In2PSb in P-4m2, at 6 gigapascals
functional: optB88-vdW
density of states within about 0.2 eV of the Fermi level: 0.377 states/eV per atom
mean Fermi velocity: 9.996 10⁵ m/s

manganese(II) sulfide (MnS) in Fm-3m
functional: PBEsol
remark: not the ground state
density of states within about 0.2 eV of the Fermi level: 0.611 states/eV per atom
mean Fermi velocity: 5.753 10⁵ m/s
spin polarisation near the Fermi level: -20.20 %
shear modulus (Hill average): 46.18 GPa
Young's modulus (Hill average): 110.7 GPa
elastic constant C11: 153.8 GPa
experimental value: C11 143 GPa (NaCl structure)

BeMg2Te3 in Cmc21
functional: r2SCAN
density: 4.108 g/cm³
mean distance to the nearest neighbour: 2.577 Å
lattice constant a: 13.17 Å
lattice constant b: 7.600 Å
lattice constant c: 7.112 Å
mean distance from the Mg site to its 4 nearest neighbours: 2.796 Å

CrHfN in P4/nmm, ε_[001] = -1%, uniaxial
functional: PET-OMAD-S (machine-learned potential)
volume: 12 Å³ per atom

Ti4W5 in I4/mmm
functional: HISS
calculated band gap: 0.0 eV

Cu2SSnTe2 in P3m1
functional: LDA
remark: doubtful
density of states within about 0.2 eV of the Fermi level: 0.605 states/eV per atom

C6H10Se6 in C2, at 6 gigapascals
functional: evGW0@PBEsol
calculated smallest direct gap: 2.104 eV

A15 AuTa3, ε_[110] = -1.2%, uniaxial
functional: EAM (force field)
volume: 19 Å³ per atom
experimental value: unstrained AuTa3 (Pm-3n): volume 17.78 Å³/atom (diffraction)